{"formula": "rock-salt InN", "xc": "DFT (PBE)", "remark": "without LO-TO splitting", "highest optical phonon frequency at Γ [cm^-1]": 243, "measured": "InN (F-43m): highest zone-centre phonon 457 cm⁻¹ (film, Raman scattering)"}
{"formula": "SrIn2", "sg": "P6/mmm", "xc": "PET-MAD-S 1.6 (machine-learned potential)", "C44 [GPa]": 25.35, "Poisson's ratio (Voigt–Reuss–Hill average)": 0.194, "longitudinal wave speed cL in a polycrystal [km/s]": 3.513, "transverse wave speed cT in a polycrystalline solid [km/s]": 2.165, "Debye temperature (elastic) [K]": 225.0}
{"formula": "ordered Sn0.5Ge0.5O", "sg": "P4/nmm", "case": "under biaxial strain of +3% in the (001) plane", "xc": "SCAN", "computed band gap [eV]": 1.21}
{"formula": "TiCrRuN3", "sg": "P3m1", "case": "at 6 GPa", "xc": "PET-OMat-S (machine-learned potential)", "V/N [A^3/atom]": 9.3}
{"formula": "tetragonal BaTiO3", "case": "under biaxial strain of +0.8% in the (100) plane", "xc": "r2SCAN+D3(BJ)", "remark": "without LO-TO splitting", "highest optical phonon frequency at Γ [cm^-1]": 550, "measured": "unstrained BaTiO3 (P4mm): highest zone-centre phonon 515 cm⁻¹ (single crystal, Raman)"}
{"formula": "Na3Li3MnO4", "sg": "P63mc", "xc": "PBE+U", "highest spin magnetic moment among all atomic sites [μ_B]": 4.470}
{"formula": "zinc-blende SiC", "case": "under biaxial strain of +3% in the (111) plane, other dimensions fixed", "xc": "DFT (PBEsol)", "remark": "without LO-TO splitting", "highest optical phonon frequency at Γ [cm^-1]": 764, "measured": "unstrained SiC (3C (zinc blende), F-43m): highest zone-centre phonon 797.5 cm⁻¹ (292 K, FTIR reflectance)"}
{"formula": "Bi3SbPO4Cl", "sg": "Cm", "case": "under biaxial strain of +1.2% in the (001) plane", "xc": "CHGNet 0.3.0 (machine-learned potential)", "ΔE vs. the undeformed cell [meV atom⁻¹]": 1.072, "mean in-plane stress (negative in compression) [GPa]": 0.704}
{"formula": "YTaO4", "sg": "P21", "case": "+2.4% biaxial strain in the (001) plane", "xc": "DFT (PBEsol)", "ΔE vs. the undeformed cell [meV atom⁻¹]": 14.22, "mean in-plane stress (negative in compression) [GPa]": 8.159}
{"formula": "GdMn4P12", "sg": "Im-3", "xc": "PBE+U", "E_f [eV per atom]": -0.48}
{"formula": "ordered Mg0.5Cd0.5Se", "sg": "P3m1", "xc": "DFT (PBEsol)", "V/N [A^3/atom]": 27.2}
{"formula": "HfTaSi2O8", "sg": "C2/m", "case": "under biaxial strain of -2.25% in the (100) plane", "xc": "PBE+D3(BJ)", "ΔE vs. the undeformed cell [meV atom⁻¹]": 14.41, "mean in-plane stress (negative in compression) [GPa]": -8.466}
{"formula": "W2SeTe3", "sg": "P3m1", "case": "+3.6% biaxial strain in the (0001) plane", "xc": "HSEsol", "computed band gap [eV]": 0.57}
{"formula": "CdHgZn2Te4", "sg": "R3m", "case": "under biaxial strain of +2.25% in the (0001) plane", "xc": "DFT (PBEsol)", "V/N [A^3/atom]": 32.0}
{"formula": "Ba3Ru2O7", "sg": "I4/mmm", "case": "uniaxial strain ε = +2% along [001]", "xc": "DFT (PBEsol)", "spin polarization near the Fermi level [%]": -2.03, "ΔE vs. the undeformed cell [meV atom⁻¹]": 2.013}
{"formula": "CaSm", "sg": "R-3m", "xc": "DFT (PBE)", "E_f [eV per atom]": 0.02}